ZrNbNi6 (space group P-6m2) by revTPSS → volume 12.2 Å³ per atom
La2AlGe2 (space group C2/c) by r2SCAN+rVV10 → volume 24.3 Å³ per atom
Mn3FeGe2 (space group Amm2) by r2SCAN → volume 13.9 Å³ per atom
B2 ZrCo by r2SCAN → volume 16.5 Å³ per atom; vs observed: volume = 16.29 Å³/atom (diffraction)
AgCuHgSiTe4 (space group I-4) by r2SCAN → volume 29.7 Å³ per atom
Y2MoTe3O12 (space group Pnma) by r2SCAN+rVV10 → volume 13.9 Å³ per atom; vs observed: volume = 13.95 Å³/atom (298 K, diffraction)
NaNb3O8 (space group P21/c) by HSE06 → volume 12.2 Å³ per atom; vs observed: NaNb3O8 (Pmmn): volume = 14.05 Å³/atom (diffraction)
PdSe2 (space group C2/c) by r2SCAN → volume 21.0 Å³ per atom; vs observed: PdSe2 (Pbca): volume = 21.20 Å³/atom (diffraction)
akimotoite (MgSiO3) (space group R-3) by r2SCAN → volume 8.8 Å³ per atom; vs observed: volume = 8.75 Å³/atom (diffraction)
BaAg2SnSe4 (space group Ama2) by r2SCAN → volume 29.3 Å³ per atom; vs observed: BaAg2SnSe4 (I222): volume = 27.81 Å³/atom (298 K, diffraction)
Zn3Al2Te6 (space group C2) by r2SCAN+rVV10 → volume 29.6 Å³ per atom
Hf2TiC3 (space group P-3m1) by r2SCAN → volume 11.8 Å³ per atom